Computed values

triclinic AgF₆Sn [P1̄], (001) biaxial strain, ε = -3% by LDA => lattice parameter a 4.741 Å, lattice constant b 4.860 Å, lattice constant c 5.678 Å, density ρ 5.454 g cm⁻³, average nearest-neighbor distance 1.984 Å, shortest Ag–neighbor distance in the first coordination shell 2.070 Å; vs experiment: AgF6Sn (P-1): a = 5.204, b = 5.253, c = 5.632 Å (powder, on the paper's own axes)
orthorhombic Al₄O₅ [Cmcm], under 7.5 GPa by GGA-PBEsol => lattice parameter a 2.965 Å, lattice constant b 9.931 Å, lattice constant c 11.94 Å, density ρ 3.550 g cm⁻³, average nearest-neighbor distance 1.807 Å, shortest Al–neighbor distance in the first coordination shell 1.747 Å
Sc₂SeTe₂, 2D form by GGA-PBEsol => lattice parameter a 4.006 Å, average nearest-neighbor distance 2.766 Å, thickness between the outermost atoms 6.648 Å, shortest Sc–neighbor distance in the first coordination shell 2.614 Å, longest center-to-vertex distance in the Sc coordination polyhedron 2.999 Å
orthorhombic FeNb₂O₇Pb [Cmc2₁] by PBE+U => lattice parameter a 3.976 Å, lattice constant b 27.57 Å, lattice constant c 6.032 Å
tetragonal Al₂La₃O₉Ti [P4/mmm], under uniaxial strain of +1% in the [110] direction by GGA-PBE => lattice parameter a 3.880 Å, lattice constant c 11.56 Å, density ρ 6.321 g cm⁻³, average nearest-neighbor distance 2.072 Å, shortest La–neighbor distance in the first coordination shell 2.704 Å, longest center-to-vertex distance in the La coordination polyhedron 2.788 Å
orthorhombic MoO₆W [Pmm2] by GGA-PBEsol => lattice parameter a 3.770 Å, lattice constant b 7.498 Å, lattice constant c 3.945 Å, density ρ 5.597 g cm⁻³, average nearest-neighbor distance 1.820 Å
hexagonal MoP (molybdenum monophosphide) [P6₃/mmc], (0001) biaxial strain, ε = +1% by GGA-PBEsol => lattice parameter a 3.226 Å, lattice constant c 6.356 Å, density ρ 7.357 g cm⁻³, average nearest-neighbor distance 2.448 Å, shortest Mo–neighbor distance in the first coordination shell 2.448 Å, longest center-to-vertex distance in the Mo coordination polyhedron 2.448 Å; vs experiment: unstrained MoP (P-6m2): density = 7.34 g/cm³
Ti3NbN4 [R-3m], +4.5% biaxial strain in the (0001) plane by GGA-PBEsol => lattice parameter a 3.130 Å, lattice constant c 57.14 Å, density ρ 6.013 g cm⁻³, average nearest-neighbor distance 2.154 Å, shortest Nb–neighbor distance in the first coordination shell 2.202 Å, longest center-to-vertex distance in the Nb coordination polyhedron 2.207 Å